First-principles data

1. tetragonal LiBi (space group P4/mmm, no. 123): PBEsol volume 23.0 Å³ per atom
2. orthorhombic ScSn<sub>2</sub>BiO<sub>6</sub> (space group Amm2, no. 38): PBEsol volume 14.8 Å³ per atom
3. tetragonal SnMgO<sub>2</sub> (space group P4mm, no. 99): PBE+D3(BJ) volume 17.1 Å³ per atom
4. rhombohedral ScInAl<sub>2</sub>O<sub>6</sub> (space group R3, no. 146): PBEsol volume 9.9 Å³ per atom
5. tetragonal Cu<sub>2</sub>PbTiO<sub>4</sub> (space group I-4m2, no. 119), under 5 GPa: PET-OMat-S (machine-learned potential) volume 12.7 Å³ per atom
6. cubic Er<sub>4</sub>Mn<sub>7</sub>Si<sub>6</sub> (space group Im-3m, no. 229): PBE volume 16.2 Å³ per atom
7. 4H-germanium carbide, initial space group P63mc, form 1: GFN1-xTB (tight binding) volume 12.4 Å³ per atom
8. Pb2ZrTiO6 (space group Fm-3m), at 2.5 GPa: MACE-MPA-0 (machine-learned potential) volume 13.5 Å³ per atom
9. alpha-germanium monotelluride: rev-vdW-DF2 volume 27.5 Å³ per atom [experimental value: GeTe (Fm-3m): volume 27.27 Å³/atom (diffraction)]
10. Na4Cl3Br (space group Pmmm): LDA volume 20.3 Å³ per atom
11. MgGeN2 (space group P3m1), -1% biaxial strain in the (0001) plane: MACE-MPA-0 (machine-learned potential) volume 12.3 Å³ per atom
12. tetragonal Cs<sub>2</sub>AuTlI<sub>6</sub> (space group P4/mmm, no. 123), under 2 GPa: LDA volume 37.0 Å³ per atom
13. Ga2AlAs3 (space group Imm2), -0.75% biaxial strain in the (001) plane: PET-OMAD-S (machine-learned potential) volume 22.6 Å³ per atom
14. antifluorite lithia, under 16 GPa: rigid-ion Morse (force field) volume 7.5 Å³ per atom [experimental value: Li2O (Fm-3m) at ambient pressure: volume 8.18 Å³/atom (diffraction)]
15. ZrMoP2 (space group Imm2), +1.5% uniaxial strain along [001]: PBEsol volume 16.1 Å³ per atom
16. tetragonal MgCdGa (space group I-4m2, no. 119): PBE volume 24.5 Å³ per atom
17. CdI2-type magnesium dibromide: r2SCAN+D3(BJ) volume 26.3 Å³ per atom
18. orthorhombic TaMo<sub>2</sub> (space group Fmmm, no. 69): EAM (force field) volume 16.3 Å³ per atom
19. rhombohedral ordered Hf<sub>0.5</sub>Ti<sub>0.5</sub>C (space group R-3m, no. 166): SevenNet-l3i5 (machine-learned potential) volume 11.4 Å³ per atom
20. cubic Ag2O (space group Pn-3m): revPBE volume 19.4 Å³ per atom [experimental value: volume 17.98 Å³/atom (diffraction)]
21. tetragonal WAl<sub>3</sub> (space group I4/mmm, no. 139): PBE volume 15.2 Å³ per atom
22. trigonal ordered InTe<sub>0.125</sub>S<sub>0.375</sub>Se<sub>0.5</sub> (space group P3m1, no. 156), uniaxial strain ∥ [1-100]: +1%: r2SCAN+D3(BJ) volume 29.3 Å³ per atom
23. magnesium metagermanate ilmenite, under 2.5 GPa: PET-MAD-S 1.6 (machine-learned potential) volume 9.6 Å³ per atom [experimental value: MgGeO3 (R-3) at ambient pressure: volume 9.67 Å³/atom (diffraction)]
24. rhombohedral GeSi<sub>13</sub> (space group R3m, no. 160), +1% (0001) biaxial strain: Tersoff (force field) volume 20.5 Å³ per atom
25. SnPbSe2 (space group R-3m): r²SCAN volume 28.4 Å³ per atom
26. trigonal ordered AlAs<sub>0.5</sub>P<sub>0.5</sub> (space group P3m1, no. 156), +1.5% (10-10) biaxial strain: PBE volume 22.6 Å³ per atom
27. triclinic HfTi<sub>5</sub>N<sub>6</sub> (space group P-1, no. 2), +1.2% (100) biaxial strain: r²SCAN volume 10.1 Å³ per atom
28. trigonal ordered Cd<sub>0.25</sub>Mg<sub>0.75</sub>O (space group P3m1, no. 156): PBEsol volume 12.9 Å³ per atom
29. ZrTiO4 (space group I-4m2), +3% biaxial strain in the (001) plane: PET-OMat-S (machine-learned potential) volume 13.5 Å³ per atom
30. cubic perovskite BZO: r²SCAN volume 15.0 Å³ per atom [experimental value: volume 14.73 Å³/atom (diffraction)]
31. TiNb2TaO8 (space group Pm): MACE-MPA-0 (machine-learned potential) volume 11.9 Å³ per atom
32. monoclinic Na<sub>4</sub>Ag<sub>2</sub>Fe<sub>3</sub>O<sub>6</sub> (space group C2/c, no. 15): PBE+U volume 13.9 Å³ per atom